| crystal | space group | method | shear modulus μ [GPa] | Young's modulus E [GPa] | measured |
|---|---|---|---|---|---|
| MnNb₁₁As₂Te₁₄ | No. 6 | r2SCAN | 33 | 83 | - |
| Be₄SeS₃ | No. 31 | r2SCAN | 65 | 159 | - |
| Au2ScInO4 | R-3m | r2SCAN+rVV10 | 38 | 106 | - |
| BiCuS₂ | No. 62 | PBEsol | 26 | 68 | - |
| Ti₃Pt₂C₂ | No. 166 | r2SCAN | 104 | 269 | - |
| magnesite (MgCO3) | R-3c | r2SCAN+rVV10 | 74 | 185 | shear modulus 69.9 GPa (Brillouin scattering), Young's modulus 169.7 GPa (magnesite) |
| chrysoberyl (beryllium aluminate) | - | r2SCAN | 163 | 398 | shear modulus 160 GPa (single crystal, aggregate average of measured single-crystal elastic constants), Young's modulus 470 GPa (chrysoberyl, single crystal, approximate value) |
| BeRe₃N₆ | No. 36 | r2SCAN | 109 | 275 | - |
| monoclinic calcium carbide-III | - | r2SCAN | 15 | 42 | - |
| GeSi₁₁C₁₂ | No. 156 | r2SCAN+rVV10 | 199 | 462 | - |
| HfTi4C4As | P-6m2 | r2SCAN | 132 | 329 | - |
| Pt₂GaGe | No. 11 | r2SCAN | 62 | 165 | - |
| silicon diselenide | No. 122 | r2SCAN | 3 | 8 | - |
| Cs₁₆Li₁₆Co₇O₂₈(SO₄) | No. 1 | r2SCAN+U | 18 | 46 | - |
| Mo2Ni21B7 | Fm-3m | r2SCAN | 100 | 266 | - |
| La₃₂RuBi₁₅Sb₁₆ | No. 221 | r2SCAN+rVV10 | 31 | 78 | - |